First-principles data

According to WC, Fe3Co2Ni (space group Cmmm) (+3% biaxial strain in the (001) plane) has an average DOS within approximately ±0.2 eV of the Fermi level of 1.124 states/eV per atom, a spin polarisation of the electronic states near the Fermi level of -72.75 % and a highest spin moment of any atom of 2.848 μB.
At the PBE+U level, ordered Sr$_{1.5}$Ca$_{0.5}$MnO$_{4}$ (space group P4mm) shows a highest spin moment of any atom of 3.010 μB.
At the PET-OMAD-S (machine-learned potential) level, Cd$_{4}$BeSe$_{2}$Te$_{3}$ (space group Imm2) shows a G$_{VRH}$ of 16.68 GPa, a Young's modulus E in the Hill approximation of 44.78 GPa, a Poisson's ratio ν$_{H}$ in the Hill approximation of 0.343, a longitudinal sound velocity v$_{l}$ (polycrystalline) of 3.499 km/s, an aggregate shear-wave velocity V$_{S}$ of 1.712 km/s and a Debye temperature (elastic) of 186.0 K.
According to DFT (PBE), CsHgIBr$_{2}$ (space group P4/mmm) (remark: without LO-TO splitting) has a highest-frequency Γ mode without LO–TO splitting of 114 cm^-1.
At the rSCAN level, Pb$_{2}$BiNbO$_{6}$ (space group P4/mmm) shows an average DOS within approximately ±0.2 eV of the Fermi level of 0.192 states/eV per atom.
According to HSE06@PBE, ordered InGa$_{0.5}$Al$_{0.5}$O$_{3}$ (space group R3) (+2% uniaxial strain along [0001]) has a calculated energy gap of 3.76 eV.
At the DFT (PBE) level, SnSi3Ge4 (space group Amm2) (-3% biaxial strain in the (001) plane) shows an average volume per atom of 22.8 Å3/atom.
At the PET-OMAD-S (machine-learned potential) level, LaY$_{3}$Pt$_{4}$Bi$_{4}$ (space group Cm) (+1.2% biaxial strain in the (001) plane) shows an elastic strain energy of 3.508 meV per atom and a mean biaxial stress (tension positive) of 1.805 GPa.
According to SevenNet-l3i5 (machine-learned potential), ordered In$_{0.8}$Ga$_{0.2}$Sb (space group Cm) (+2.4% biaxial strain in the (001) plane) has an elastic strain energy of 6.252 meV per atom and a mean biaxial stress (tension positive) of 1.179 GPa.
According to GFN1-xTB (tight binding), ordered InP$_{0.5}$As$_{0.25}$Sb$_{0.25}$ (space group Cm) has a lowest optical-branch frequency at the BZ center (negative for an imaginary mode) of -30.84 cm^-1.
At the HSE06@PBE level, Bi$_{6}$Te$_{5}$Se (space group P3m1) (+1% uniaxial strain along [1-100]) (remark: doubtful: the k-points may have missed a band edge, or a crossing of bands) shows a calculated direct band gap of 0.165 eV.
At the HSEsol level, rock-salt gallium mononitride (space group Fm-3m) shows a calculated direct band gap of 4.085 eV. In experiments on GaN (hexagonal, P63mc), the band gap is 3.5 eV (0 K).
At the DFT (PBE) level, MnNiAlSn (space group F-43m) shows an a-axis length of 6.305 Å, a crystal density of 6.871 g/cm^3 and an average nearest-neighbor distance of 2.730 Å.
According to r2SCAN+rVV10, Sr$_{2}$ZrTaO$_{6}$ (space group P4/mmm) (on the lattice of Ba2ZrTaO6) has an average DOS within approximately ±0.2 eV of the Fermi level of 0.204 states/eV per atom.
According to HSE06@PBE, vacancy-ordered double perovskite cesium hexachloropalladate has a calculated energy gap of 2.70 eV.
At the GFN1-xTB (tight binding) level, GeSi5C6 (space group P3m1) (at 4 GPa) shows a directional harmonic mean hole mass ⟨1/m$_{h}$*⟩⁻¹ of 1.055 m0.
According to PET-MAD-S 1.6 (machine-learned potential), B20 RuGe has an average volume per atom of 14.4 Å3/atom.
At the DFT (LDA) level, a two-dimensional structure of ordered InTe$_{0.5}$Se$_{0.5}$ (+2% uniaxial strain in its plane, at right angles to a shortest lattice vector, other dimensions held) (remark: doubtful) shows an ionization potential (IP) of 5.49 eV.
According to DFT (LDA), CuSn$_{2}$CdO$_{4}$ (space group Pm) has a crystal density of 6.134 g/cm^3, an average nearest-neighbor distance of 2.022 Å, an a-axis length of 4.918 Å, a lattice constant b of 3.826 Å, a c-axis length of 7.237 Å and an interaxial angle β in the conventional cell of 108.4 °.
At the PBE+U level, InCoF$_{4}$ (space group P2$_{1}$/c) shows a magnetization M of 0.00 μB per atom.
At the r2SCAN+rVV10 level, PbSi$_{3}$C$_{3}$Sn (space group P3m1) (+0.8% biaxial strain in the (0001) plane) (remark: doubtful: the k-mesh, or the interpolation on it, may be too coarse) shows an average DOS within approximately ±0.2 eV of the Fermi level of 0.186 states/eV per atom.
At the SevenNet-0 (machine-learned potential) level, NaTlSb$_{2}$Se$_{4}$ (space group C2/m) (+2% uniaxial strain along [001], other dimensions held) shows a lowest optical-branch frequency at the BZ center (negative for an imaginary mode) of 25.51 cm^-1.
According to DFT (r2SCAN), HfZrN (space group Cmmm) (on the lattice of HfTiN) has a calculated energy gap of 0.00 eV.
According to DFT (PBE), HfO$_{2}$ (hafnium dioxide) (space group Pca2$_{1}$) (-2.4% uniaxial strain along [010]) has an average volume per atom of 11.1 Å3/atom. Measurements on unstrained HfO2 (P21/c) find a volume of 11.53 Å³/atom (diffraction).